Computed values

FeCsO2 (P2_12_12_1, orthorhombic) by r2SCAN+U -> largest atomic moment 3.67 μB, magnetisation 0.00 T, lead of parallel spins over the best other order -349 meV per magnetic atom; vs expt.: FeCsO2 (Pbca): ordered moment = 3.9 μB (for Fe, neutron powder diffraction)
FeV2B4 (Immm, orthorhombic) by DFT (PBE) -> largest atomic moment 1.36 μB, magnetisation 0.00 T, size of the spin polarisation at Fermi level 0.0 %, lead of parallel spins over the best other order -42 meV per magnetic atom